Calculations on Zr₃Cr₃Si₅Sn [Immm, No. 71] with DFT-PBE yield a magnetization M of 0.00 μ_B/atom.

With DFT (r2SCAN), we obtain for NiAs-type CrTe (sheared by +2.25% between the [112̄0] and [0001] axes) a magnetization M of 2.00 μ_B/atom. As measured, unstrained CrTe (hexagonal pyrrhotite structure, P63/mmc) has a saturation moment per atom of 1.2 μB (0 K).

Calculations on MgMn₅S₃Se₃ [P3m1, No. 156] (fixed MgCd₅S₃Se₃ cell) with DFT-PBE yield a magnetization M of 2.08 μ_B/atom.

With hybrid DFT (HSE06), we obtain for a two-dimensional crystal of VOBrI a magnetization M of 0.25 μ_B/atom.

Calculations on TaWCo6 [P-6m2] (spins alternating (0001) planes) with DFT-PBE yield a magnetization M of 0.00 μ_B/atom.

Calculations on MnFe₅ [P3̄m1, No. 164] (biaxially strained by +1.5% in the (0001) plane) with DFT (LDA) yield a magnetization M of 1.83 μ_B/atom.

Calculations on LiMgFeF6 [P-31c] with PBE+U yield a magnetization M of 0.56 μ_B/atom.

With PBE+U, we obtain for SrNi2As2O8 [R-3] a magnetization M of 0.00 μ_B/atom.

Calculations on A15 V₃Ga with DFT-PBEsol yield a magnetization M of 0.15 μ_B/atom.

Calculations on K2AgMnF6 [Fm-3m] with DFT-PBEsol yield a magnetization M of 0.40 μ_B/atom.

Calculations on CoCuAl2 [P4/mmm] with LAK yield a magnetization M of 0.18 μ_B/atom.

Calculations on PdNi₃ [Fm3̄m, No. 225] with DFT-PBE yield a magnetization M of 0.54 μ_B/atom. Experiment gives Ni0.75Pd0.25 (alloy, Fm-3m) a saturation moment per atom of 0.59 μB.

With DFT-PBE, we obtain for ZrCr3N4 [Cmmm] a magnetization M of 1.03 μ_B/atom.

Calculations on CuSeO₄ [Cmcm, No. 63] with AM05 yield a magnetization M of 0.17 μ_B/atom.

Calculations on Fe₄C [Pm3̄m, No. 221] (fixed Fe₄N cell) with DFT (r2SCAN) yield a magnetization M of 2.12 μ_B/atom.

Calculations on CrFe₃O₆ [R3, No. 146] (fixed TiFe₃O₆ cell) with vdW-DF-cx yield a magnetization M of 0.75 μ_B/atom.

Calculations on NiFe₂O₄ [Fd3̄m, No. 227] (external pressure of 5 GPa) with DFT-PBEsol yield a magnetization M of 0.57 μ_B/atom. In the lab, NiFe2O4 (inverse spinel, Fd-3m) at ambient pressure shows a saturation moment per atom of 0.329 μB (0 K).

With DFT (r2SCAN), we obtain for YFeGe₂O₇ [C2/m, No. 12] a magnetization M of 0.00 μ_B/atom.

With DFT-PBE, we obtain for Zr₂Ni₁₂GaSn₁₁ [P6̄m2, No. 187] a magnetization M of 0.02 μ_B/atom.

With DFT (LDA), we obtain for MnCuCd2 [P4/mmm] (-2.4% biaxial strain in the (001) plane) a magnetization M of 0.96 μ_B/atom.

With LAK, we obtain for Cr₃Se₄ [C2/m, No. 12] (fixed Cr₃Te₄ cell) a magnetization M of 1.43 μ_B/atom.

Calculations on FePtNi₆ [Fm3̄m, No. 225] (-1.5% [111] uniaxial strain) with DFT-PBEsol yield a magnetization M of 0.86 μ_B/atom.

Calculations on RbCoMnF₆ [C2/m, No. 12] with PBE+U yield a magnetization M of 0.33 μ_B/atom.

Calculations on HfCoNiSi2 [I-4m2] (+1.5% biaxial strain in the (100) plane, other dimensions held) with DFT (LDA) yield a magnetization M of 0.00 μ_B/atom.